formula & symmetry & system & experiment & method & remark & result \\
\hline
trigonal PtSnS$_4$ & P3m1, no. 156 & -2% (0001) biaxial strain & - & rev-vdW-DF2 & - & hole effective mass m$_h$* harmonically averaged over directions 1.310 m₀; E$_{strain}$ 9.734 meV/atom; mean in-plane stress σ$_∥$ (positive = tensile) -3.687 GPa \\
WTa2S4Se2 & P-6m2 & -1.5% biaxial strain in the (0001) plane & - & r2SCAN+D3(BJ) & - & V/N 20 Å³ per atom \\
tetragonal Au$_4$Zr & I4/m, no. 87 & +2% (001) biaxial strain & - & HSEsol+SOC & - & theoretical band-gap energy 0.0 eV \\
InAl3P4 & Amm2 & - & - & PBEsol & - & cell length a 3.939 Å; unit-cell edge length b 7.880 Å; unit-cell parameter c 11.13 Å; crystallographic density D$_x$ 3.073 g/cm³; mean NN distance 2.385 Å; shortest P nearest-neighbour distance 2.348 Å \\
rhombohedral Al$_4$PtRh$_3$ & R$\bar{3}$m, no. 166 & - & - & TM & - & V/N 13 Å³ per atom \\
trigonal MoHfSnS$_6$ & P3m1, no. 156 & - & - & rev-vdW-DF2 & - & DOS near E$_F$ (about ±0.2 eV) 0.208 states/eV per atom \\
tetragonal Ni$_2$HfSi$_2$ & I4/mmm, no. 139 & ε = +1.5% along [100], all other strain components zero & - & HSE06 & - & theoretical band-gap energy 0.0 eV \\
trigonal ZrHf$_2$S$_4$Se$_2$ & P$\bar{3}$m1, no. 164 & - & - & SevenNet-0+D3(BJ) (machine-learned potential) & - & single-crystal elastic constant C44 12.23 GPa; Hill-averaged Poisson ratio 0.261 \\
W3MoS8 & Imm2 & at 2 GPa & - & r2SCAN+rVV10 & doubtful & electron band mass 0.55 m₀ \\
Mg3HfTi2Pt6 & Cmmm & - & - & MS-PBEl & - & net spin moment 0.1 Bohr magnetons per atom \\
monoclinic BiNi$_2$SbAs$_2$ & P2$_1$, no. 4 & in the unit cell of Pt$_2$BiSbAs$_2$ & - & r2SCAN & - & DOS near E$_F$ (about ±0.4 eV) 0.473 states/eV per atom \\
triclinic C$_8$H$_6$N$_2$O$_2$S$_4$ & P$\bar{1}$, no. 2 & under 1 GPa & C8H6N2O2S4 (P-1) at ambient pressure: volume = 12.81 Å³/atom (298 K, diffraction) & rVV10 & - & V/N 12 Å³ per atom \\
LiIn3As2S2 & P-4m2 & - & - & HSE06 & - & theoretical band-gap energy 1.3 eV \\
NiAgCu2 & P2/m & - & - & WC & - & theoretical band-gap energy 0.0 eV \\
monoclinic W$_2$La$_8$Te$_4$SeS & C2/m, no. 12 & - & - & r2SCAN & - & formation enthalpy -1.1 eV per atom \\
monoclinic Ta$_2$TiSe$_4$ & C2/m, no. 12 & - & - & BLYP & - & DOS near E$_F$ (about ±0.2 eV) 0.536 states/eV per atom; spin polarization near the Fermi level 39.49 %; highest spin moment of any atom 1.075 μ_B \\
rhombohedral GaInSc$_4$C$_2$ & R$\bar{3}$m, no. 166 & - & - & HSE06 & - & theoretical band-gap energy 0.0 eV \\
fluorite calcium difluoride & - & uniaxial strain ∥ [111]: -1% & - & r2SCAN & - & hole effective mass m$_h$* harmonically averaged over directions 1.983 m₀; E$_{strain}$ 0.402 meV/atom; axial stress under uniaxial loading (tensile positive) -0.958 GPa \\
trigonal PtHf$_2$Zr$_2$Se$_{10}$ & P3m1, no. 156 & uniaxial strain ∥ [11$\bar{2}$0]: +0.75% & - & r2SCAN+rVV10 & - & theoretical band-gap energy 0.4 eV \\
triclinic C$_6$H$_{14}$P$_4$O$_4$Te$_2$ & P$\bar{1}$, no. 2 & - & - & rVV10 & - & electron band mass 0.85 m₀ \\
orthorhombic Al$_4$CoPt$_2$Ag & Cmmm, no. 65 & - & - & PBEsol & - & bulk modulus K 173 GPa \\
monoclinic SnGe$_2$Te$_3$ & P2$_1$/m, no. 11 & - & - & r2SCAN+rVV10 & doubtful: the gap is so narrow that the bands may be crossed or inverted & theoretical band-gap energy 0.0 eV \\
rhombohedral Cr$_3$Ta$_4$C$_7$ & R3, no. 146 & parallel magnetic moments & - & rMS-RPBEl & - & theoretical band-gap energy 0.0 eV \\
CrCoF6 & R-3 & - & - & r2SCAN & - & V/N 12 Å³ per atom \\